With DFT-PBE, we obtain for Ge2N2O in Imm2, orthorhombic a static permittivity of 7.9.
Measurements on bulk HfO2 (monoclinic, P21/c) find a band gap of 5.7 eV. With DFT (r2SCAN), we obtain for the (001) surface of monoclinic HfO2 in P21/c (7.9 Å film) a computed band gap of 4.73 eV.
Calculations on a neutral Se interstitial in stannite Cu2HgSnSe4 in I-42m (32-atom cell, from the pure elements) with PW91 (remark: doubtful: it includes the strain energy of another functional's geometry) yield a defect formation energy of 2.27 eV.
Calculations on PdSeS in P2_1/c, monoclinic with PET-OMAD-S (machine-learned potential) (remark: without LO-TO splitting) yield a top optical phonon of 435 cm-1.
Calculations on a (100)-oriented surface of VNbO4 in P-42_1m, tetragonal (9.4 Å thick film) with RPBE yield a work function of 5.19 eV.
Calculations on Ta at the Nb position in Nb2MoSi6 in C222, orthorhombic (with 25% tantalum) with DFT (r2SCAN) yield a density of states within about 0.4 eV of the Fermi level of 0.281 states/eV per atom.
Calculations on the (110) surface of Si2N2O in Cmc21 (18.8 Å film) with MACE-MPA-0 (machine-learned potential) yield a surface energy of 1.80 J/m2.
Calculations on Ti2CdPb in Pmmm, orthorhombic with DFT-PBE yield a lattice constant a of 3.080 Å, a lattice constant b of 4.242 Å and a lattice constant c of 6.086 Å.
With DFT-PBEsol, we obtain for Sb substituting for Ir in IrO2 in P42/mnm (1 in 8) a lattice constant a of 4.518 Å, a lattice constant c of 3.172 Å, a mean distance from the doped site to its 6 nearest neighbours of 2.007 Å and a change in volume per atom of 1.719 %.
As measured, LiC12 (P6/mmm) has a band gap of 0 eV (a metal, no gap). With DFT (r2SCAN), we obtain for LiC12 in P6/mmm, hexagonal a computed band gap of 0.00 eV.
Calculations on a (110) film of CoFe (~10 Å thick) with DFT-PBEsol yield a work function of 4.96 eV.
In the lab, Co (cubic close-packed (fcc), nanocrystalline, Fm-3m) shows an ordered moment of 1.8 μB (film, 21.6 nm, for Co, 300 K, SQUID magnetometry). With DFT-PBE, we obtain for fcc cobalt metal a density of states within about 0.4 eV of the Fermi level of 1.095 states/eV per atom, a spin polarisation near the Fermi level of -71.94 % and a largest spin moment on one atom of 1.741 μB.
Calculations on YRu3B2 in P6/mmm with DFT-PBE yield a density of states within about 0.4 eV of the Fermi level of 0.667 states/eV per atom.
Calculations on B at the C position in Si5C in Imm2, orthorhombic (with 11.1% boron) with DFT-PBEsol yield a density of states within about 0.4 eV of the Fermi level of 0.088 states/eV per atom.
With DFT-PBE, we obtain for a neutral Pb vacancy in PbGeC2 in P-4m2 (32-atom cell, from the pure elements) (remark: doubtful: it includes the strain energy of another functional's geometry) a defect formation energy of 3.32 eV.
With MACE-MPA-0 (machine-learned potential), we obtain for S at the N position (site 2 of 2) in Zr4CN3 in Cmmm, orthorhombic (sublattice concentration 1/12) a substitution energy of 1.42 eV.
Calculations on the (11-20) surface of Zn2SSe in R3m (7.8 Å film) with PBE+D3(BJ) yield an electron affinity of 3.59 eV.
Calculations on a neutral Al monovacancy (site 2 of 6) in Al2PAs in Cm, monoclinic (48-atom simulation cell, with respect to the elemental phases) with DFT (LDA) (remark: doubtful: it includes the strain energy of another functional's geometry) yield a defect formation energy of 4.50 eV.
With DFT-PBEsol, we obtain for a (010)-oriented surface of orthorhombic caesium lead bromide (9.1 Å thick film) a mean distance to the nearest neighbour of 2.964 Å, a distance between the film's outermost nuclei of 7.083 Å and a shortest distance between two atoms of 2.771 Å.
Calculations on a sheet of Sb4Te5Se with PET-OMat-S+D3(BJ) (machine-learned potential) yield an energy of mixing from Sb2Se3 and Sb2Te3 as such sheets of -3.683 meV/atom.
Calculations on AcOCl (actinium oxychloride) in P4/nmm, tetragonal with DFT (r2SCAN) yield a static permittivity of 13.2.
In experiments on bulk TiO2 (anatase, I41/amd), the band gap is 3.15 eV. Calculations on the (001) surface of baddeleyite-type TiO2 in P21/c (5.0 Å film) with HSE06+D3(BJ)-ATM yield a computed band gap of 4.36 eV.
With hybrid DFT (HSE06), we obtain for a (11-20)-oriented surface of HgCd2S2Se in P3m1, trigonal (6.4 Å thick film) a computed band gap of 2.19 eV.
With DFT-PBEsol, we obtain for a sheet of HfSn2TeS4Se an energy of formation of -0.66 eV/atom.